When CrB in Pnma (double counting: fixed, bands: pbesol, kelvin: 600) is calculated with PBEsol+DMFT at 600 K with a fixed double counting, paramagnetic, the charge gap of the paramagnetic DMFT solution is 0.0 eV, the mass enhancement m*/m from DFT+DMFT is 1.40, the DMFT electronic specific heat coefficient per formula unit is 5.7 mJ/(mol K²), the maximum persistent local moment μ_loc (one Cartesian component, paramagnetic DMFT) is 0.40 μ_B and the largest instantaneous local magnetic moment along one axis from DMFT is 1.94 μ_B. Experimentally, CrB (orthorhombic, Bf type, Cmcm) has a band gap of 0 eV (metallic, no gap).
We ran r2SCAN+DMFT at 600 K, paramagnetic on LaNiO3 in R-3c (double counting: following, bands: r2scan, kelvin: 600) and found that its charge gap of the paramagnetic DMFT solution is 0.0 eV, its maximum persistent local moment μ_loc (one Cartesian component, paramagnetic DMFT) is 0.53 μ_B and its largest instantaneous local magnetic moment along one axis from DMFT is 1.33 μ_B. When LaNiO3 (R-3c) is measured, the band gap is 0 eV (a metal, no gap).
When Ti4VO5 in C2/m (double counting: following, bands: r2scan, kelvin: 600) is calculated with r2SCAN+DMFT at 600 K, paramagnetic, the charge gap of the paramagnetic DMFT solution is 0.0 eV, the long-time local moment from DMFT is 1.04 μ_B and the instantaneous on-site magnetic moment m_inst (DMFT) is 1.93 μ_B.
We ran r2SCAN+DMFT at 600 K with a fixed double counting, paramagnetic on thorium iron germanide (ThFe₂Ge₂) in I4/mmm (double counting: fixed, bands: r2scan, kelvin: 600) and found that its charge gap of the paramagnetic DMFT solution is 0.0 eV, its maximum persistent local moment μ_loc (one Cartesian component, paramagnetic DMFT) is 0.67 μ_B and its largest instantaneous local magnetic moment along one axis from DMFT is 1.90 μ_B.
When the Co-Ir compound CoIr₇ in Fm3̄m is calculated with PBEsol+DMFT at 600 K with a fixed double counting, paramagnetic, the charge gap of the paramagnetic DMFT solution is 0.0 eV, the mass enhancement m*/m from DFT+DMFT is 1.25, the DMFT electronic specific heat coefficient per formula unit is 35.2 mJ/(mol K²), the largest instantaneous local magnetic moment along one axis from DMFT is 1.60 μ_B and the maximum persistent local moment μ_loc (one Cartesian component, paramagnetic DMFT) is 0.70 μ_B.
When iron mononitride (FeN) in F4̄3m (double counting: fixed, bands: pbesol, kelvin: 600) is calculated with PBEsol+DMFT at 600 K with a fixed double counting, paramagnetic, the charge gap of the paramagnetic DMFT solution is 0.0 eV, the maximum persistent local moment μ_loc (one Cartesian component, paramagnetic DMFT) is 0.89 μ_B and the largest instantaneous local magnetic moment along one axis from DMFT is 2.13 μ_B.
We ran PBEsol+DMFT at 600 K with a fixed double counting, paramagnetic on the La-Fe-Al compound LaFe₄Al₈ in P1 (double counting: fixed, kelvin: 600) and found that its charge gap of the paramagnetic DMFT solution is 0.0 eV, its mass enhancement m*/m from DFT+DMFT is 2.90, its DMFT electronic specific heat coefficient per formula unit is 113.7 mJ/(mol K²), its long-time local moment from DMFT is 1.80 μ_B and its instantaneous on-site magnetic moment m_inst (DMFT) is 2.32 μ_B.
When lanthanum iron phosphide (LaFe₅P₃) in Cmcm (j: 1.0, double counting: fixed, bands: r2scan, kelvin: 600) is calculated with r2SCAN+DMFT at 600 K with J = 1 eV and a fixed double counting, paramagnetic, the charge gap of the paramagnetic DMFT solution is 0.0 eV, the maximum persistent local moment μ_loc (one Cartesian component, paramagnetic DMFT) is 1.41 μ_B and the largest instantaneous local magnetic moment along one axis from DMFT is 2.17 μ_B.
We ran PBEsol+DMFT at 600 K with a fixed double counting, paramagnetic on the Fe-Pd-Al compound FePdAl₂ in Fm3̄m (double counting: fixed, bands: pbesol, kelvin: 600) and found that its charge gap of the paramagnetic DMFT solution is 0.0 eV, its mass enhancement m*/m from DFT+DMFT is 2.41, its DMFT electronic specific heat coefficient per formula unit is 13.8 mJ/(mol K²), its maximum persistent local moment μ_loc (one Cartesian component, paramagnetic DMFT) is 0.82 μ_B and its largest instantaneous local magnetic moment along one axis from DMFT is 1.80 μ_B.
We ran PBEsol+DMFT at 600 K with a fixed double counting, paramagnetic on NiGaS2 in P-3m1 (double counting: fixed, bands: pbesol, kelvin: 600) and found that its charge gap of the paramagnetic DMFT solution is 0.0 eV, its mass enhancement m*/m from DFT+DMFT is 1.85, its DMFT electronic specific heat coefficient per formula unit is 9.2 mJ/(mol K²), its maximum persistent local moment μ_loc (one Cartesian component, paramagnetic DMFT) is 0.25 μ_B and its largest instantaneous local magnetic moment along one axis from DMFT is 1.02 μ_B.
When calcium iron nitride (Ca₂FeN₃) in C2/c (double counting: following, bands: pbesol, kelvin: 600) is calculated with PBEsol+DMFT at 600 K, paramagnetic, the charge gap of the paramagnetic DMFT solution is 0.0 eV, the long-time local moment from DMFT is 1.06 μ_B and the instantaneous on-site magnetic moment m_inst (DMFT) is 2.01 μ_B.
We ran r2SCAN+DMFT at 600 K with a fixed double counting, paramagnetic on titanium monotelluride (TiTe) in Pnma (double counting: fixed, bands: r2scan, kelvin: 600) and found that its charge gap of the paramagnetic DMFT solution is 0.0 eV, its maximum persistent local moment μ_loc (one Cartesian component, paramagnetic DMFT) is 0.37 μ_B and its largest instantaneous local magnetic moment along one axis from DMFT is 1.69 μ_B.